Computed values

formula	symmetry	system	functional	remark	result	experiment
eta-Hf3N2	#166	(11-20) surface, 6.4-Å-thick slab	rev-vdW-DF2	doubtful: it includes the strain energy of another functional's geometry	surface energy per unit area 2.84 J m⁻²	-
MoSi2-type Cr2Al	-	Si atom occupying an Al lattice site, doped with 11.1% silicon	PBEsol	-	density of states N(E) averaged over approximately EF ± 0.4 eV 0.766 states/eV per atom	-
Bi1 S1 Sb1 Te2	#8	-	r2SCAN	-	density ρ 6.229 g/cm^3; average nearest-neighbor distance 2.824 angstrom; lattice parameter a 21.31 angstrom; lattice constant b 4.238 angstrom; c-axis length 7.381 angstrom; β (conventional cell) 98.68 degrees	-
ordered BiSbSe0.5Te2.5	-	neutral missing Te atom (next to 2 Bi and 1 Sb) in a sheet, 20-site supercell	LDA	doubtful	VBM depth below vacuum 4.96 eV	-
B4 C2 La1	#38	Cl atom occupying a C lattice site, substituted fraction x = 1/8	PBEsol+D3(BJ)	doubtful: it includes the strain energy of another functional's geometry	substitution energy E_sub 1.64 eV	-
ZnSe	-	(110) film, about 8 Å thick, with Te for the outermost Se	PBE0@PBE	-	computed band gap Eg 3.28 eV	-
rock-salt ScN	Fm-3m	(110) surface, 12.7 Å film	PBEsol	doubtful: the gap is so narrow that the bands may be crossed or inverted	computed smallest direct gap 0.589 eV	bulk ScN (rock-salt, Fm-3m): smallest direct gap 2.1 eV
ordered Sn0.5Si0.5	#119	-	SevenNet-0 (machine-learned potential)	-	ΔHf 0.41 eV per atom	-
B4 N3 P1	#8	(010) surface, 6.8-Å-thick slab	HSE06@PBE	-	VBM depth below vacuum 6.22 eV	-
ordered SnS1.75Se0.25	#6	two-dimensional crystal, 2L	PBE+D3(BJ)	doubtful	VBM depth below vacuum 6.59 eV	-
t-HfO2	-	-	HSE06@PBE	-	computed band gap Eg 6.55 eV	HfO2 (phase not stated): band gap 5.6 eV
Co1 Ga3	#136	-	SCAN	-	atomic volume 15.0 Å^3/atom	volume 15.64 Å³/atom (diffraction)
Se2 Sn1 Zn1	#160	two-dimensional crystal, 1L	HSE03	doubtful	VBM depth below vacuum 6.70 eV	-
ordered Zr0.5Ti0.5PtSn	#160	neutral missing Sn atom (4-fold site), 24-site supercell	r2SCAN	-	average outward breathing displacement of the defect's nearest neighbours 0.018 angstrom; maximum host-atom displacement Δr_max 0.069 angstrom	-
ordered SrTe0.25Se0.75	#221	-	PET-OMAD-S (machine-learned potential)	-	polycrystalline transverse sound velocity 2.340 km s⁻¹; Debye temperature from elastic constants 245.4 K	-
β-Si3N4	P63/m	(0001) surface, 4.4 Å film	PBE	-	CBM depth below vacuum 4.66 eV	Si3N4 (amorphous): electron affinity 2 eV